Simulation summary

Crystal & Symmetry & System & experimental value & Theory & Remark & Result \\
\hline
NiPd2Fe & P4/mmm & +2% biaxial strain in the (001) plane & - & r²SCAN & - & density of states within about 0.2 eV of the Fermi level 0.646 states/eV per atom; mean Fermi velocity 3.380 10⁵ m/s; spin polarisation near the Fermi level -64.98 %; largest spin moment on one atom 3.506 μB; orbital moment of the most magnetic element 0.054 μB; energy relative to the unstrained cell 5.735 meV/atom \\
Ti8Ir & I4/mmm & at 8 GPa & - & PBEsol & - & density of states within about 0.2 eV of the Fermi level 1.598 states/eV per atom \\
MnTe$_{2}$ (manganese ditelluride) & No. 64 & (001) plane strained biaxially by -1.6% & unstrained MnTe2 (Pa-3): ordered moment 4.28 μB (for Mn, at 4 K) & rev-vdW-DF2 & - & density of states within about 0.2 eV of the Fermi level 0.706 states/eV per atom; spin polarisation near the Fermi level -21.40 %; largest spin moment on one atom 2.775 μB; magnetocrystalline anisotropy (positive for an easy axis) 0.480 meV/atom; magnetocrystalline anisotropy per volume (positive for an easy axis) 3.037 MJ/m³; orbital moment of the most magnetic element 0.068 μB \\
W$_{7}$Nb & No. 123 & P = 4 GPa & - & HISS+SOC & - & density of states within about 0.2 eV of the Fermi level 0.221 states/eV per atom \\
Pt$_{4}$Au$_{3}$Si & No. 123 & P = 9 GPa & - & PBEsol & - & density of states within about 0.2 eV of the Fermi level 0.497 states/eV per atom \\
BaHfP2 & R-3m & - & - & r2SCAN+SOC & - & density of states within about 0.2 eV of the Fermi level 0.126 states/eV per atom \\
Ag2SnSbSe4 & P2/m & -2.4% biaxial strain in the (001) plane & - & v2-sregTM & - & density of states within about 0.2 eV of the Fermi level 0.203 states/eV per atom \\
Ni$_{4}$Sr$_{2}$GeP$_{3}$ & No. 38 & - & - & PBEsol & doubtful: it relaxed to a cell whose proportions differ from the given one's by over 8% & density of states within about 0.2 eV of the Fermi level 0.549 states/eV per atom \\
CuMo$_{2}$Al$_{3}$ & No. 123 & at the lattice parameters of Ti$_{3}$Mo$_{2}$Cu & - & LDA & - & density of states within about 0.2 eV of the Fermi level 0.867 states/eV per atom \\
GaNiHf$_{4}$N$_{2}$ & No. 187 & - & - & PBEsol & - & density of states within about 0.2 eV of the Fermi level 0.592 states/eV per atom \\
InPd$_{2}$AgAu & No. 160 & - & - & PBEsol & - & density of states within about 0.2 eV of the Fermi level 0.434 states/eV per atom \\
AgPtLa$_{2}$Mg$_{4}$ & No. 38 & - & - & AM05 & - & density of states within about 0.2 eV of the Fermi level 0.575 states/eV per atom \\